First-principles data

YOI [R-3m]
functional: r2SCAN+D3(BJ)
lattice constant a: 3.904 Å
lattice constant c: 32.01 Å
density: 5.468 g/cm³
mean distance to the nearest neighbour: 2.541 Å
shortest distance from I to its first shell of neighbours: 3.128 Å
longest distance from I to its first shell of neighbours: 3.128 Å

Pt1 S6 Sn1 Ti1 [Cm]
functional: r2SCAN+rVV10
lattice constant a: 13.25 Å
lattice constant b: 3.542 Å
lattice constant c: 8.172 Å
density: 4.981 g/cm³
mean distance to the nearest neighbour: 2.418 Å
β of the conventional cell: 105.7 °

C14H4F6N4 [P-1]
functional: r2SCAN+D3(BJ)
remark: doubtful: two programs disagree under rVV10
lattice constant a: 4.618 Å
measured: a = 4.693, b = 8.435, c = 8.485 Å (single crystal, 100 K, single-crystal X-ray diffraction, on the paper's own axes)

Eu1 N1 O2 Re1 [I4/mcm]
functional: PBE+U
lattice constant a: 5.659 Å
lattice constant c: 7.839 Å

Cu1 Mn1 Zr2 [Immm]
functional: DFT-r2SCAN
lattice constant a: 6.400 Å
lattice constant b: 6.447 Å
lattice constant c: 12.89 Å
density: 7.518 g/cm³
mean distance to the nearest neighbour: 2.760 Å
shortest distance from Cu to its first shell of neighbours: 2.775 Å

H8NC3Cl [P2_1/c]
functional: DFT-r2SCAN
lattice constant a: 5.258 Å
lattice constant b: 14.98 Å
lattice constant c: 7.563 Å
density: 1.255 g/cm³
mean distance to the nearest neighbour: 1.156 Å
β of the conventional cell: 123.8 °
measured: a = 5.255 Å (single crystal, 293 K, single-crystal X-ray diffraction, on the paper's own axes)

Hf1 Pt2 Se5 Te1 [P3m1], +0.75% biaxial strain in the (0001) plane
functional: r2SCAN+rVV10
lattice constant a: 3.787 Å
lattice constant c: 17.00 Å
density: 8.581 g/cm³
mean distance to the nearest neighbour: 2.593 Å
shortest distance from Hf to its first shell of neighbours: 2.654 Å
longest distance from Hf to its first shell of neighbours: 2.871 Å

C2N2S2Se [Pnma], at 1.5 GPa
functional: r2SCAN+D3(BJ)
lattice constant a: 9.440 Å
lattice constant b: 12.55 Å
lattice constant c: 4.159 Å
density: 2.631 g/cm³
mean distance to the nearest neighbour: 1.460 Å
shortest distance from N to its first shell of neighbours: 1.163 Å
measured: C2N2S2Se (Pnma): a = 9.89, b = 13.036, c = 4.423 Å (diffraction structure refinement, on the paper's own axes)